Computed values

Q: What does DFT-HSE06 give for RuAuO3 in Pmmm?
A: The heat of formation is -0.39 eV per atom.

Task: estimate the DFT-PBEsol result for tetragonal GaIn4Pd in No. 123 (remark: without LO-TO splitting).
Answer: maximum zone-center phonon frequency (no LO-TO splitting) 165 cm⁻¹

Task: estimate the rev-vdW-DF2 result for cubic LuO2ScYb6 in No. 225.
Answer: near-Fermi-level density of states (DOS, window half-width ≈ 0.2 eV) 0.788 states/eV per atom

Q: What does DFT-PBEsol give for orthorhombic Ir2Mo in No. 63?
A: The wavenumber of the lowest-lying optical phonon at the Brillouin zone centre (negative if imaginary) is 101.3 cm⁻¹.

Q: What does DD-r2SCANH+SOC give for trigonal Cl6Cs2InLi in No. 164 (uniaxial strain ε = -0.75% along [1-100])?
A: The calculated energy gap is 7.16 eV.

Q: What does DFT-HSE06 give for cubic IrNbPb in No. 216?
A: The wavenumber of the lowest-lying optical phonon at the Brillouin zone centre (negative if imaginary) is 161.8 cm⁻¹.

Task: estimate the PET-MAD-S 1.6 (machine-learned potential) result for rhombohedral Ga2H6Ra in No. 160.
Answer: bulk modulus B0 16 GPa

Task: estimate the rev-vdW-DF2 result for LuRu in Pm-3m.
Answer: volume 18.1 A^3/atom
In the lab, it shows a volume of 18.45 Å³/atom (diffraction).